Computed values

| Crystal | Symmetry | Functional | Remark | Result | experimental value |
|---|---|---|---|---|---|
| V₂MnO₇ | No. 12 | r2SCAN+U | - | largest atom-resolved magnetic moment 2.45 μB; magnetisation μ0M 0.00 T; energy of the lowest non-ferromagnetic order relative to the ferromagnetic state -10 meV per magnetic atom | - |
| TcMnBa₂O₆ | No. 31 | r2SCAN+U | - | largest atom-resolved magnetic moment 2.45 μB; magnetisation μ0M 0.00 T; energy of the lowest non-ferromagnetic order relative to the ferromagnetic state -242 meV per magnetic atom | - |
| FeAg₂Ba₂O₂Se₂ | No. 139 | PBEsol | - | largest atom-resolved magnetic moment 3.15 μB; magnetisation μ0M 0.00 T | - |
| FePO4 | Pc | r2SCAN+U | - | largest atom-resolved magnetic moment 3.85 μB; magnetisation μ0M 0.00 T; energy of the lowest non-ferromagnetic order relative to the ferromagnetic state -14 meV per magnetic atom | FePO4 (Pnma): ordered moment 4.15 μB (for Fe, at 2 K, by neutron diffraction, on a powder) |
| Fe₃CuSr₄O₁₂ | No. 229 | r2SCAN | - | largest atom-resolved magnetic moment 2.80 μB; magnetisation μ0M 0.49 T; magnitude of the spin polarisation of the Fermi-level density of states 9 % | - |
| BaNdCo2O6 | P4/mmm | PBE | 4f moments left out | largest atom-resolved magnetic moment 1.56 μB; magnetisation μ0M 0.40 T; magnitude of the spin polarisation of the Fermi-level density of states 78 %; energy of the lowest non-ferromagnetic order relative to the ferromagnetic state 40 meV per magnetic atom | - |
| Fe₃NiAg₄O₈ | No. 12 | r2SCAN | the magnetic order is undecided | largest atom-resolved magnetic moment 3.88 μB; magnetisation μ0M 0.24 T; magnitude of the spin polarisation of the Fermi-level density of states 29 %; energy of the lowest non-ferromagnetic order relative to the ferromagnetic state -33 meV per magnetic atom | - |
| Rh₂Na₂F₁₃ | No. 1 | r2SCAN | - | largest atom-resolved magnetic moment 1.04 μB; magnetisation μ0M 0.04 T; magnitude of the spin polarisation of the Fermi-level density of states 7 %; energy of the lowest non-ferromagnetic order relative to the ferromagnetic state -26 meV per magnetic atom | - |
| AgSm₃C | No. 221 | r2SCAN | 4f moments left out; the magnetic order is undecided | largest atom-resolved magnetic moment 0.10 μB; magnetisation μ0M 0.07 T; magnitude of the spin polarisation of the Fermi-level density of states 28 %; energy of the lowest non-ferromagnetic order relative to the ferromagnetic state 1 meV per magnetic atom | - |
| Be₂YbEuSi₂ | No. 164 | r2SCAN | - | largest atom-resolved magnetic moment 6.78 μB; magnetisation μ0M 0.74 T; magnitude of the spin polarisation of the Fermi-level density of states 93 %; energy of the lowest non-ferromagnetic order relative to the ferromagnetic state 49 meV per magnetic atom | - |
| Zr₂CH | No. 156 | r2SCAN | - | largest atom-resolved magnetic moment 0.11 μB; magnetisation μ0M 0.14 T; magnitude of the spin polarisation of the Fermi-level density of states 66 %; energy of the lowest non-ferromagnetic order relative to the ferromagnetic state 26 meV per magnetic atom | - |
| SnCo₂Lu₂ | No. 127 | r2SCAN | the magnetic order is undecided | largest atom-resolved magnetic moment 1.47 μB; magnetisation μ0M 0.00 T; magnitude of the spin polarisation of the Fermi-level density of states 0.0 %; energy of the lowest non-ferromagnetic order relative to the ferromagnetic state -4.4 meV per magnetic atom | - |
| cupric chromate | No. 15 | r2SCAN+U | - | largest atom-resolved magnetic moment 0.61 μB; magnetisation μ0M 0.00 T; energy of the lowest non-ferromagnetic order relative to the ferromagnetic state -0.6 meV per magnetic atom | - |
| Tl₂MnTe₂O₆ | No. 166 | r2SCAN | - | largest atom-resolved magnetic moment 4.24 μB; magnetisation μ0M 0.00 T; energy of the lowest non-ferromagnetic order relative to the ferromagnetic state -10 meV per magnetic atom | - |
| KMoF4 | P21/c | r2SCAN+U | the magnetic order is undecided | largest atom-resolved magnetic moment 1.70 μB; magnetisation μ0M 0.00 T; energy of the lowest non-ferromagnetic order relative to the ferromagnetic state -0.2 meV per magnetic atom | - |
| MnCuO₂F₂ | No. 65 | r2SCAN+rVV10 | - | largest atom-resolved magnetic moment 3.24 μB; magnitude of the spin polarisation of the Fermi-level density of states 100 % | - |